Simulation summary

* Si2N2O (Cmc2_1, no. 36), Sb substituting for O, x_Sb = 8.33%: sX-LDA calculated width of the largest electronic gap close to E_F 2.678 eV, calculated HOMO-LUMO energy gap ΔE_HL 1.637 eV, net μ_spin per cell 1 Bohr magnetons, largest local spin magnetic moment μ_spin 0.619 Bohr magnetons
* rubidium magnesium bismuth chloride (RbMgBiCl6) (P312, no. 149): HSE06+SOC calculated width of the largest electronic gap close to E_F 3.984 eV, calculated HOMO-LUMO energy gap ΔE_HL 3.984 eV
* MgInAlO4 (Cm), Si substituting for Al (4-fold site), 1 in 4: HSE06 calculated width of the largest electronic gap close to E_F 1.822 eV, calculated HOMO-LUMO energy gap ΔE_HL 0.198 eV, net μ_spin per cell 1 Bohr magnetons, largest local spin magnetic moment μ_spin 0.169 Bohr magnetons
* PdSe6Cl2 (P2_1/c, no. 14): HSE06 calculated width of the largest electronic gap close to E_F 1.921 eV, calculated HOMO-LUMO energy gap ΔE_HL 1.921 eV
* Ag2GeS2Te (Imm2, no. 44), Cd substituting for Ag, x_Cd = 25%: HSE06 calculated width of the largest electronic gap close to E_F 0.410 eV, calculated HOMO-LUMO energy gap ΔE_HL 0.000 eV
* CaGe2O5 (P-1), Ba substituting for Ca, 1 in 4: HSE06 calculated width of the largest electronic gap close to E_F 4.373 eV, calculated HOMO-LUMO energy gap ΔE_HL 4.373 eV
* Ga2Cd3GeO8 (Cm, no. 8): RS-DDH calculated width of the largest electronic gap close to E_F 2.489 eV, calculated HOMO-LUMO energy gap ΔE_HL 2.489 eV
* BaTeS3 (Pnma), Sr substituting for Ba, 1 in 8: LDA calculated width of the largest electronic gap close to E_F 1.651 eV, calculated HOMO-LUMO energy gap ΔE_HL 1.651 eV
* BaB2PbO6 (R-3, no. 148): r2SCAN0 calculated width of the largest electronic gap close to E_F 4.764 eV, calculated HOMO-LUMO energy gap ΔE_HL 4.764 eV
* NaInSeTe (Cc), Bi substituting for Te, 1 in 8: r²SCAN (remark: doubtful) calculated width of the largest electronic gap close to E_F 0.734 eV
* rubidium potassium phosphide (RbK2P) (Fm-3m, no. 225), As substituting for P, 1-in-8 replacement: DD-r2SCANH calculated width of the largest electronic gap close to E_F 2.298 eV, calculated HOMO-LUMO energy gap ΔE_HL 2.298 eV
* magnesium zinc gallium oxide (MgZnGa4O8) (R3m, no. 160), Al substituting for Ga (4-fold site), 1-in-16 replacement: r2SCAN+D3(BJ)-ATM calculated width of the largest electronic gap close to E_F 2.996 eV, calculated HOMO-LUMO energy gap ΔE_HL 2.996 eV; vs lab value: undoped Zn0.5Mg0.5Ga2O4 (alloy, spinel, Fd-3m): band gap 4.75 eV (single crystal)
* inverse spinel TiCo2O4 (Imma, no. 74), Zr substituting for Ti, 1-in-4 replacement: HSE12s (remark: not the ground state) calculated width of the largest electronic gap close to E_F 3.107 eV, calculated HOMO-LUMO energy gap ΔE_HL 3.107 eV, net μ_spin per cell 24 Bohr magnetons, largest local spin magnetic moment μ_spin 2.750 Bohr magnetons
* barium bismuth oxide (Ba5Bi2O2) (P4/mmm, no. 123), Se substituting for Bi (12-fold site), 1-in-8 replacement: r2SCAN+D3(BJ) (remark: doubtful: the moment doesn't fit the electron count, so bands are partly filled on this k-mesh) calculated width of the largest electronic gap close to E_F 0.594 eV, calculated HOMO-LUMO energy gap ΔE_HL 0.000 eV
* alpha-cristobalite GeO2 (P41212): r2SCAN+D3(BJ) calculated width of the largest electronic gap close to E_F 4.199 eV, calculated HOMO-LUMO energy gap ΔE_HL 4.199 eV; vs lab value: GeO2 (rutile, P42/mnm): optical gap 5.35 eV (direct-allowed transition)
* Al4Ga3P6As (R3m, no. 160), neutral Al-on-Ga antisite (next to 1 As and 3 P), calculated in a cell of 42 atoms: HSEsol calculated width of the largest electronic gap close to E_F 1.731 eV, calculated HOMO-LUMO energy gap ΔE_HL 1.731 eV
* Rb3KCu2P2 (Pm), Sr substituting for K, 1 in 6: PBEsol calculated width of the largest electronic gap close to E_F 0.957 eV, calculated HOMO-LUMO energy gap ΔE_HL 0.000 eV
* tetragonal WO3 (P4/ncc, no. 130), In substituting for W, 1-in-8 replacement: optPBE-vdW (remark: doubtful: a missing or small moment may come from starting with too little spin, or none) calculated width of the largest electronic gap close to E_F 0.652 eV; vs lab value: undoped WO3 (P21/c): band gap 2.6 eV (bulk)
* B20 RuGe (P2_13, no. 198): HSE06 calculated width of the largest electronic gap close to E_F 0.626 eV, calculated HOMO-LUMO energy gap ΔE_HL 0.626 eV; vs lab value: band gap 0.15 eV (B20 cubic, ceramic, electrical resistivity)
* GeBi4S7 (Cm, no. 8), Sb substituting for Bi (site 2 of 4), 1-in-12 replacement: r2SCAN+rVV10 calculated width of the largest electronic gap close to E_F 1.014 eV, calculated HOMO-LUMO energy gap ΔE_HL 1.014 eV
* beta-HgS (F-43m, no. 216): HSE06 calculated width of the largest electronic gap close to E_F 0.379 eV, calculated HOMO-LUMO energy gap ΔE_HL 0.379 eV; vs lab value: HgS (F-43m): optical gap 0.54 eV (film, absorption edge from transmission and reflection)
* CuBaSi2O6 (I4/mmm, no. 139): HSE06 (remark: doubtful) calculated width of the largest electronic gap close to E_F 3.726 eV
* indium aluminum nitride (In2AlN3) (P3m1, no. 156), S substituting for N (site 2 of 6), 1-in-18 replacement: LDA calculated width of the largest electronic gap close to E_F 0.287 eV, calculated HOMO-LUMO energy gap ΔE_HL 0.000 eV
* lithium scandium ruthenium oxide (LiSc2RuO6) (P2_1/c, no. 14), neutral Li-on-Ru antisite, calculated in a cell of 40 atoms: M06-SX (remark: not the ground state) calculated width of the largest electronic gap close to E_F 0.686 eV, calculated HOMO-LUMO energy gap ΔE_HL 0.686 eV, net μ_spin per cell 5 Bohr magnetons, largest local spin magnetic moment μ_spin 1.512 Bohr magnetons
* Hg2CdSeTe2 (Cm, no. 8): B3LYP (remark: doubtful: the run may have ended in a false, metastable or unconverged electronic or spin state) calculated width of the largest electronic gap close to E_F 0.378 eV, calculated HOMO-LUMO energy gap ΔE_HL 0.378 eV
* barium calcium zinc selenide (BaCaZnSe3) (Cmcm, no. 63), neutral missing Ca atom, calculated in a cell of 36 atoms: HSE06 calculated width of the largest electronic gap close to E_F 2.394 eV, calculated HOMO-LUMO energy gap ΔE_HL 0.000 eV, net μ_spin per cell 1.998 Bohr magnetons, largest local spin magnetic moment μ_spin 0.224 Bohr magnetons
* Cu4I3Cl (P-43m, no. 215), neutral missing I atom, calculated in a cell of 32 atoms: r²SCAN calculated width of the largest electronic gap close to E_F 0.293 eV, calculated HOMO-LUMO energy gap ΔE_HL 0.000 eV
* Ga2BN3 (Imm2), neutral N vacancy (next to 1 B), 30-atom cell: WC calculated width of the largest electronic gap close to E_F 2.007 eV, calculated HOMO-LUMO energy gap ΔE_HL 0.000 eV
* indium gallium aluminum arsenide (InGaAl4As6) (P3m1, no. 156), P substituting for As (site 1 of 6), 1-in-24 replacement: PBEsol calculated width of the largest electronic gap close to E_F 0.535 eV, calculated HOMO-LUMO energy gap ΔE_HL 0.535 eV
* eulytine-type Bi4Ge3O12, As substituting for Bi, 1-in-8 replacement: r²SCAN calculated width of the largest electronic gap close to E_F 4.143 eV, calculated HOMO-LUMO energy gap ΔE_HL 4.143 eV; vs lab value: undoped Bi4Ge3O12 (eulytite, I-43d): band gap 4.1 eV (298 K, approximate)
* chalcopyrite-type CuPN2, W substituting for Cu, 1-in-8 replacement: PBEsol (remark: doubtful: the moment doesn't fit the electron count, so bands are partly filled on this k-mesh) calculated width of the largest electronic gap close to E_F 0.593 eV, calculated HOMO-LUMO energy gap ΔE_HL 0.000 eV
* CoGeTe (Pbca, no. 61), neutral Te-on-Co antisite, calculated in a cell of 24 atoms: M06-SX (remark: doubtful: a missing or small moment may come from starting with too little spin, or none) calculated width of the largest electronic gap close to E_F 0.307 eV, calculated HOMO-LUMO energy gap ΔE_HL 0.000 eV, net μ_spin per cell 0.000 Bohr magnetons, largest local spin magnetic moment μ_spin 0.001 Bohr magnetons; vs lab value: undoped CoGeTe (orthorhombic, Pbca): band gap 0.6 eV (approximate)